Computed values

Within DFT-HSE06, Cu2HgSiSe2S2 (C2) is found to have a theoretical bandgap energy of 1.23 eV.

Within DD-r2SCANH with spin-orbit coupling, PbS (C2/c) is found to have a theoretical bandgap energy of 1.48 eV. Experimentally, PbS (Fm-3m) has a band gap of 0.4 eV (bulk).

CdZn3S4 (Pmn21) was studied in r2SCAN+rVV10, where its theoretical bandgap energy equals 2.36 eV. Measurements on Cd0.25Zn0.75S (alloy, P63mc) find a band gap of 3.2 eV (film, optical absorption).

Al19VTe10S20 (P1) was studied in r2SCAN+rVV10, where its theoretical bandgap energy equals 1.00 eV.

Within DFT (LDA), LiYAu₄ (F4̄3m) is found to have a theoretical bandgap energy of 0.00 eV.

Rb2GeCl4 (P21212) was studied in DFT-HSE06, where its theoretical bandgap energy equals 4.18 eV.

Within DD-r2SCANH with spin-orbit coupling, Ta₂Ir₂GaAs (I4̄2d) is found to have a theoretical bandgap energy of 1.25 eV.

Within DFT-HSE06, double perovskite La₂MgSnO₆ is found to have a theoretical bandgap energy of 5.78 eV.

Within DFT-r2SCAN, MgHf₄Nb₆Pb₄C₈ (P2/m) is found to have a theoretical bandgap energy of 0.00 eV.

ThP₂S₆ (P4₂/m) was studied in r2SCAN+rVV10, where its theoretical bandgap energy equals 2.94 eV.

CsNaIn₂O₄ (R3̄m) was studied in r2SCANh, where its theoretical bandgap energy equals 3.61 eV.

Al₃BN₄ (I4̄2m) was studied in DFT-r2SCAN, where its theoretical bandgap energy equals 3.60 eV.